DFT results

Calculations on CoPtNi<sub>2</sub>Si<sub>4</sub> (#6) with LDA yield a calculated band gap of 0.00 eV.

Calculations on FeB-type titanium monosilicide (+2.25% biaxial strain in the (001) plane) with PBE yield a calculated band gap of 0.00 eV. Experimentally, unstrained TiSi (Pnma) has a band gap of 0 eV (metallic, no gap).

Calculations on Pt<sub>3</sub>NiGeSi<sub>3</sub> (#6) (-1% uniaxial strain along [100]) with PBEsol yield a calculated band gap of 0.00 eV.

Calculations on SnGe3Si2N8 (Pm) with PBE+D3(BJ) yield a calculated band gap of 2.03 eV.

With PBE0@PBE, we obtain for 2H-WSe2 (P63/mmc) a calculated band gap of 2.05 eV. Measurements on it find a band gap of 1.2 eV (layer-type).

With LAK, we obtain for monoclinic MoNbTaSi6 (P2) a calculated band gap of 0.00 eV.

Calculations on Ba<sub>2</sub>ZnSb<sub>2</sub> (#72) (on the lattice of Ba2ZnBi2) with PBEsol yield a calculated band gap of 0.31 eV.

With PBE, we obtain for AuGaAl (#216) (+3% biaxial strain in the (001) plane) a calculated band gap of 0.00 eV.

Calculations on AgScNb2O7 (I-4m2) (at 2.5 GPa) with r2SCAN0 yield a calculated band gap of 2.87 eV.

Calculations on trigonal LN with HSE06@PBE yield a calculated band gap of 5.46 eV. Measurements on it find an optical gap of 3.85 eV (optical absorption).

With r2SCAN, we obtain for PdCoNi<sub>2</sub> (#216) a calculated band gap of 0.00 eV.

With PBE+D3, we obtain for α-trisilicon tetranitride a calculated band gap of 4.71 eV. In the lab, it shows an optical gap of 5.6 eV (powder, diffuse reflectance edge).

Calculations on a sheet of GeSb2Te4 with PBE yield a calculated band gap of 0.31 eV.

Calculations on NiPt (Imm2) with PBE yield a calculated band gap of 0.00 eV. Experiment gives Pt0.5Ni0.5 (alloy, disordered fcc, Fm-3m) a band gap of 0 eV (a metal, no gap).

Calculations on Fe2Co2Pd (R3m) with AM05 yield a calculated band gap of 0.00 eV.

With WC, we obtain for Na<sub>2</sub>F<sub>3</sub> (#167) (remark: doubtful: it relaxed to a cell whose proportions differ from the given one's by over 8%) a calculated band gap of 0.00 eV.

Calculations on Ag2PbO2 (C2/c) (-4.5% biaxial strain in the (001) plane, other dimensions held) with PBE yield a calculated band gap of 0.99 eV.

Calculations on a sheet of ZrBr2 (on the lattice of ZrI2) with HSE06@PBE yield a calculated band gap of 0.76 eV.

Calculations on wurtzite-derived zinc silicon nitride with HSE06@PBE yield a calculated band gap of 4.94 eV.

Calculations on tellurium-I (+0.5% biaxial strain in the (0001) plane) with PBEsol yield a calculated band gap of 0.00 eV. In the lab, unstrained Te (P3121) shows a band gap of 0.33 eV.

With r2SCAN, we obtain for B<sub>3</sub>AlIn<sub>2</sub>N<sub>6</sub> (#157) a calculated band gap of 2.44 eV.

Calculations on W<sub>3</sub>MoS<sub>8</sub> (#25) (-0.8% biaxial strain in the (010) plane) with HSE06@PBE yield a calculated band gap of 1.34 eV. When Mo0.25W0.75S2 (alloy, P63/mmc) is measured, the band gap is 2.27 eV (1 layer, 300 K, scanning tunnelling spectroscopy).

Calculations on InB<sub>3</sub>N<sub>2</sub>As<sub>2</sub> (#160) (at 8 GPa) with r2SCAN yield a calculated band gap of 0.00 eV.

With GLLB-SC, we obtain for Al<sub>8</sub>C<sub>4</sub>S<sub>3</sub>O (#160) (+1.5% biaxial strain in the (0001) plane, other dimensions held) a calculated band gap of 1.59 eV.

With HSE06@PBE, we obtain for Cd<sub>3</sub>ZnS<sub>4</sub> (#156) (+2.4% biaxial strain in the (0001) plane) a calculated band gap of 2.38 eV.

With r2SCAN+SOC, we obtain for B2 AuZn a calculated band gap of 0.00 eV. In the lab, AuZn (Pm-3m) shows a band gap of 0 eV (CsCl type, a metal, no gap).

Calculations on AlSb (F-43m) (-0.8% uniaxial strain along [110]) with HSE06 yield a calculated band gap of 1.79 eV. As measured, unstrained AlSb (F-43m) has a band gap of 1.68 eV (27 K).

Calculations on AuSn2Bi2 (C222) with r2SCAN yield a calculated band gap of 0.00 eV.

Calculations on PdPtBr4 (Pc) with HSE06 yield a calculated band gap of 2.17 eV.

With PBE, we obtain for HfZrNi<sub>6</sub>B (#99) (on the lattice of HfZrIr6B) a calculated band gap of 0.00 eV.

With LDA, we obtain for MgZn<sub>2</sub>O<sub>3</sub> (#156) (+1.5% biaxial strain in the (0001) plane) a calculated band gap of 1.11 eV. Experimentally, MgZn2O3 (alloy, P63mc) has a band gap of 3.99 eV (film, optical transmission).

Calculations on Cs2SnSe3 (C2/m) with PBE0 yield a calculated band gap of 3.49 eV.